First-principles data

With r2SCAN, we obtain for Cs2Ca2H2ClF3 [Fmmm] (remark: doubtful: the cell and its end members may not have kept one structure) a CsCaHF2–CsCaHCl2 mixing energy (P4/mmm endmembers as reference) of 37.94 meV/atom. Calculations on La5Ir2Sn [Fmmm, No. 69] with HISS yield a N(E) within ~0.4 eV of EF of 0.765 states/eV per atom. With r2SCAN+rVV10, we obtain for the (100) surface of ZrCoSi [P4/nmm] (16.7 Å film) an E_surf of 2.69 J/m2. Calculations on the (010) La2PtSn2 surface [C2/m, No. 12] (7.0 Å film) with BEEF-vdW yield a vacuum work function of 3.68 eV. Calculations on Cl incorporated on the O sublattice (1-fold site) in BaYP2O8 [P-3m1, No. 164] (1 in 24) with vdW-DF3-opt2 yield a N(E) within ~0.4 eV of EF of 0.666 states/eV per atom. Calculations on Sb incorporated on the Sn sublattice (site 1 of 3) in Sn3Ge7C2 [Cm, No. 8] (1 in 9) with LDA yield a N(E) within ~0.4 eV of EF of 0.194 states/eV per atom. Calculations on Zn5S2SeTe2 [I-4m2, No. 119] with Stillinger-Weber (force field) (remark: without LO-TO splitting) yield a highest phonon wavenumber at q = 0 (without LO–TO splitting) of 425 1/cm. With HSE06, we obtain for Cs2Se [Fdd2, No. 43] a calculated band-gap energy of 2.83 eV. Calculations on famatinite-type InGa3N4 with PBEsol yield a volume per atom of 12.3 Å^3/atom. When TmMn2Ge2 (I4/mmm) is measured, the ordered moment is 6.63 μB (polycrystal, for Tm, 2 K, neutron powder diffraction). With LDA+U, we obtain for TmMn2Ge2 [I4/mmm, No. 139] a N(E) within ~0.2 eV of EF of 1.155 states/eV per atom, a DOS spin polarization near EF of -49.86 % and a largest local magnetic moment (spin contribution) of 1.865 μ_B. Calculations on N substituting for S (site 6 of 7) in Ta3WS7Se [Cm] (1 in 21) with rVV10 yield a substitutional energy of 1.37 eV. With HSE06, we obtain for Ni6MnFe5 [Cm, No. 8] (remark: doubtful: it includes the strain energy of another functional's geometry) a formation energy of -0.05 eV per atom. With r2SCAN, we obtain for Zr4Pd3PtIn8 [I4/mmm, No. 139] a volume per atom of 19.7 Å^3/atom. Calculations on Bi incorporated on the Ge sublattice (site 1 of 2) in YGe2NbO8 [I-4m2, No. 119] (1 in 6) with WC (remark: doubtful) yield a calculated widest band gap in the vicinity of the Fermi level of 1.108 eV. Calculations on BaCa7Pb16 [Pm, No. 6] with PBEsol yield a calculated band-gap energy of 0.00 eV. Calculations on the (10-11) surface of In6Al7 [R-3m] (4.8 Å film) with PBEsol yield a N(E) within ~0.2 eV of EF of 0.582 states/eV per atom.